At the vdW-DF-C09 level, Cs2MgI2Br2 (I4/mmm) shows a volume of 38.8 Å³ per atom.
In experiments on BP (F-43m), the volume is 11.68 Å³/atom (diffraction). At the r2SCAN+D3(BJ) level, wurtzite boron phosphide (P63mc) shows a volume of 11.5 Å³ per atom.
At the r2SCAN+SOC level, rhombohedral Al4P3Sb (R3m) shows a volume of 22.6 Å³ per atom.
According to PET-MAD-S 1.6+D3(BJ) (machine-learned potential), rhombohedral In5NP2As2 (R3m) has a volume of 24.2 Å³ per atom.
At the vdW-DF2 level, rhombohedral NaGeCl3 (R3c) ((0001)-plane biaxial strain: +1.5%) shows a volume of 28.3 Å³ per atom.
According to HISS, monoclinic Sc4PdPt3Zn2 (Cm) has a volume of 18.1 Å³ per atom.
As measured, unstrained MgV2O6 (C2/m) has a volume of 11.28 Å³/atom (diffraction). According to r2SCAN, monoclinic magnesium metavanadate (C2/m) (uniaxially strained by -2.4% along [100]) (remark: doubtful: a label or description may not fit the structure that was computed) has a volume of 12.7 Å³ per atom.
According to r2SCAN, cubic Ir2Si (Fm-3m) has a volume of 14.8 Å³ per atom.
According to SG4, tetragonal ScZrSi2As2 (P4mm) has a volume of 17.6 Å³ per atom.
According to HISS, cubic CdLaYAl (F-43m) has a volume of 27.2 Å³ per atom.
At the r2SCAN level, monoclinic Li2HgGeS2Te2 (C2) shows a volume of 25.7 Å³ per atom.
Measurements on unstrained In2Ge2O7 (C2/m) find a volume of 12.54 Å³/atom (diffraction). At the PBEsol level, thortveitite-type indium germanate ((001)-plane biaxial strain: +0.5%) shows a volume of 13.1 Å³ per atom.
At the HSE06 level, orthorhombic Cs4Au4Se2TeS (Imm2) shows a volume of 39.2 Å³ per atom.
At the r2SCAN level, rhombohedral SnSi6C2Ge5 (R3m) shows a volume of 18.9 Å³ per atom.
At the PBEsol level, tetragonal CoNi2 (I4/mmm) shows a volume of 10.4 Å³ per atom.
At the r2SCAN level, rhombohedral Cd8S6SeTe (R3m) (uniaxially strained by -1% along [0001]) shows a volume of 26.8 Å³ per atom.
According to r2SCAN, CsRbCaI4 (I4mm) has a volume of 50.6 Å³ per atom.
According to r2SCAN, rhombohedral Ba2NF (R-3m) ((0001)-plane biaxial strain: +2.4%) has a volume of 23.5 Å³ per atom.
At the r2SCAN level, CoMnCr4Se8 (F-43m) (remark: not the ground state) shows a volume of 21.2 Å³ per atom.
According to r2SCAN, orthorhombic NaLi2Se8S (Imm2) has a volume of 24.3 Å³ per atom.
At the SevenNet-l3i5+D3(BJ) (machine-learned potential) level, CsAuO2 (C2/m) shows a volume of 20.7 Å³ per atom.
At the vdW-DF2 level, orthorhombic HfSn2GeO8 (Cmm2) shows a volume of 12.9 Å³ per atom.
At the PBEsol level, tetragonal TiTaHfAl5 (P4/mmm) shows a volume of 16.4 Å³ per atom.
At the r2SCAN level, rhombohedral Mg3ZnO4 (R-3m) (uniaxially strained by -1% along [0001]) shows a volume of 9.3 Å³ per atom.
Experiment gives Bi2O3 (P21/c) a volume of 16.47 Å³/atom (diffraction). At the LDA level, α-bismuth oxide (P21/c) shows a volume of 15.7 Å³ per atom.
At the rev-vdW-DF2 level, tetragonal Hg2GeSiBi4 (I-4) shows a volume of 36.3 Å³ per atom.
Measurements on LaCuS2 (P21/c) at ambient pressure find a volume of 20.86 Å³/atom (diffraction). According to r2SCAN+D3(BJ), trigonal LaCuS2 (P3m1) (at 1 GPa) has a volume of 22.0 Å³ per atom.
At the PBEsol level, cubic Ag3SO4F (P-43m) shows a volume of 13.5 Å³ per atom.
According to HSE06, tetragonal BaScSiF (P4/nmm) has a volume of 25.2 Å³ per atom.
At the HSE06 level, rhombohedral Cd2Zn3Se3Te2 (R3m) ((11-20)-plane biaxial strain: -1%) shows a volume of 27.5 Å³ per atom.
At the r2SCAN+D3(BJ)-ATM level, tetragonal LiYS2 (I41/amd) shows a volume of 20.3 Å³ per atom.
When CsLaS2O8 (P21/c) is measured, the volume is 15.53 Å³/atom (diffraction). According to PBEsol, CsLaS2O8 (P-3m1) has a volume of 19.8 Å³ per atom.